PET-OMat-S (machine-learned potential) run on Ta3VO10 in Pm finished: wavenumber of the lowest-lying optical phonon at the Brillouin zone centre (negative if imaginary) = -63.12 1/cm
DFT (PBE) run on InCrO3 in Pna21, +0.8% biaxial strain in the (100) plane finished: cell length a = 5.381 Å, b = 5.330 Å, c-axis length = 7.680 Å, crystallographic density D_x = 6.477 g/cm^3, ⟨d_NN⟩ = 2.032 Å, shortest In nearest-neighbour distance = 2.161 Å
DFT (PBEsol) run on Cu2Sc2S3Se in C2, at 0.5 GPa finished: longest Sc–neighbour distance in the first coordination sphere = 2.558 Å, volume strain ε_V = -0.669 %
DFT (PBE) run on Cs4PbSnSe6 in Cm, +3% biaxial strain in the (001) plane finished: strain energy = 3.860 meV/atom, direction-averaged in-plane stress σ_ip (positive for tension) = 0.470 GPa
mBJ run on ScGa3O6 in R3 finished: electron effective mass m* = 0.42 m_0
hybrid DFT (HSE06) run on TlGaSeTe in Cm finished: calculated minimum direct band gap = 0.569 eV
DFT (PBE) run on hexagonal gallium mononitride, +3% biaxial strain in the (11-20) plane, other dimensions held (remark: without LO-TO splitting) finished: highest optical phonon frequency at Γ = 603 1/cm; vs experiment: unstrained GaN (P63mc): highest zone-centre phonon 692 cm⁻¹ (300 K, inelastic x-ray scattering)
DFT (PBEsol) run on MgZnO2 in P4/mmm (remark: without LO-TO splitting) finished: highest optical phonon frequency at Γ = 497 1/cm
GFN1-xTB (tight binding) run on 24R-carborundum in R3m, -0.75% biaxial strain in the (0001) plane finished: calculated minimum direct band gap = 2.831 eV; vs experiment: unstrained SiC (cubic, F-43m): smallest direct gap 6.0 eV (300 K)
RPBE run on caesium hexafluorosilicate in Fm-3m finished: atomic volume = 23 Å3/atom; vs experiment: volume 19.52 Å³/atom (diffraction)
DFT (PBEsol) run on tetragonal perovskite sodium metatantalate finished: E_form = -2.7 eV per atom; vs experiment: NaTaO3 (orthorhombic perovskite, Pnma): formation enthalpy -1378 kJ/mol (powder, 298 K, oxide melt solution calorimetry with thermochemical cycle)
PET-MAD-S 1.6 (machine-learned potential) run on Ta3Ti2C5 in I4/mmm finished: E_form = -0.9 eV per atom